First-principles data

compound, space group, case, functional, remark, result, expt.
Mg6ZnSn intermetallic, No. 123, using the Mg6HgSn cell parameters, LDA, -, density of states within about 0.2 eV of the Fermi energy 0.404 states/eV per atom, -
InZr2C MAX phase, No. 194, +1% (0001) biaxial strain, r²SCAN, "doubtful: the average over energy may be far from the value at the Fermi level itself, and can even change the other way", density of states within about 0.2 eV of the Fermi energy 0.266 states/eV per atom, -
MnCoAsCl, P3m1, at 4 GPa, AM05, -, density of states within about 0.2 eV of the Fermi energy 0.712 states/eV per atom; average Fermi velocity 2.283 10⁵ m/s; spin polarisation of the electronic states near the Fermi level -18.04 %; maximum local spin moment 2.689 μB, -
L12 Zn3Mn, No. 221, using the TiZn3 cell parameters, GGA-PBE, -, density of states within about 0.2 eV of the Fermi energy 0.612 states/eV per atom; average Fermi velocity 5.298 10⁵ m/s; spin polarisation of the electronic states near the Fermi level -43.36 %; maximum local spin moment 3.157 μB, "unstrained Zn3Mn (α): ordered moment = 2.5 μB (for Mn, neutron diffraction)"
AuLiB2Si2, No. 164, -, LDA (VWN), -, density of states within about 0.2 eV of the Fermi energy 0.160 states/eV per atom, -
Pb2TaCGe2, No. 156, at 1 GPa, SCAN, -, density of states within about 0.2 eV of the Fermi energy 0.422 states/eV per atom, -
ZnGeN2, No. 187, -, PBE+D3(BJ), -, density of states within about 0.2 eV of the Fermi energy 0.335 states/eV per atom, -
Ir3Pt intermetallic, No. 65, "[100] axis strained by +2.4%, remaining dimensions unchanged", GGA-PBE, -, density of states within about 0.2 eV of the Fermi energy 1.355 states/eV per atom; E_strain 13.80 meV/atom; stress along the uniaxial loading direction (positive for tension) 11.79 GPa, -
CsCl-type RhMg, -, -, GGA-PBE, doubtful, density of states within about 0.2 eV of the Fermi energy 0.640 states/eV per atom; average Fermi velocity 5.753 10⁵ m/s, -
BiVTe4, P-6m2, -, LDA, -, density of states within about 0.2 eV of the Fermi energy 0.739 states/eV per atom; spin polarisation of the electronic states near the Fermi level -20.40 %; maximum local spin moment 0.565 μB, -
titanium palladium silicide Ti3PdSi4, No. 6, -1% (001) biaxial strain, r²SCAN, -, density of states within about 0.2 eV of the Fermi energy 0.598 states/eV per atom; E_strain 1.616 meV/atom; average in-plane stress (σ_xx + σ_yy)/2 (tensile > 0) -1.864 GPa, -
manganese sulfide MnS, No. 194, -, GGA-PBE, doubtful, density of states within about 0.2 eV of the Fermi energy 0.066 states/eV per atom, -
antifluorite Rh2P, -, -, LDA, -, density of states within about 0.2 eV of the Fermi energy 0.308 states/eV per atom; average Fermi velocity 8.813 10⁵ m/s, -
TaScGeO, No. 187, -, WC, -, density of states within about 0.2 eV of the Fermi energy 0.759 states/eV per atom, -
hafnium titanium nitride HfTi3N4, No. 65, "+2% (001) biaxial strain, out-of-plane dimension fixed", revTPSS, -, density of states within about 0.2 eV of the Fermi energy 0.442 states/eV per atom, -
cubic V3Si, -, at 8 GPa, LAK, -, density of states within about 0.2 eV of the Fermi energy 1.372 states/eV per atom, -
cobalt boride Co2B, No. 140, +3% (001) biaxial strain, LDA, -, density of states within about 0.2 eV of the Fermi energy 1.247 states/eV per atom; spin polarisation of the electronic states near the Fermi level -44.64 %; maximum local spin moment 0.706 μB; E_strain 23.21 meV/atom; average in-plane stress (σ_xx + σ_yy)/2 (tensile > 0) 14.15 GPa, "unstrained Co2B (I4/mcm): ordered moment = 0.81 μB (single crystal, for Co, magnetometry)"
sudburyite (PdSb), No. 194, -, GGA-PBE, -, density of states within about 0.2 eV of the Fermi energy 0.476 states/eV per atom; average Fermi velocity 7.692 10⁵ m/s, -
Pt2Ga3 intermetallic, No. 164, -, GGA-PBE, -, density of states within about 0.2 eV of the Fermi energy 0.228 states/eV per atom, -
CrB-type VB, -, +1.5% (001) biaxial strain, WC, -, density of states within about 0.2 eV of the Fermi energy 0.320 states/eV per atom; average Fermi velocity 3.809 10⁵ m/s, -
InAu2Sb3, Imm2, -, GGA-PBEsol, -, density of states within about 0.2 eV of the Fermi energy 0.458 states/eV per atom, -
GaCuSSe, No. 156, [0001] axis strained uniaxially by +1.5%, r²SCAN, -, density of states within about 0.2 eV of the Fermi energy 0.171 states/eV per atom; average Fermi velocity 2.214 10⁵ m/s; E_strain 1.646 meV/atom; stress along the uniaxial loading direction (positive for tension) 1.811 GPa, -
GaAgSeTe, No. 123, -, GGA-PBE, -, density of states within about 0.2 eV of the Fermi energy 0.435 states/eV per atom; average Fermi velocity 7.903 10⁵ m/s, -
tin germanide SnGe3, No. 160, -, GGA-PBE, -, density of states within about 0.2 eV of the Fermi energy 0.080 states/eV per atom, -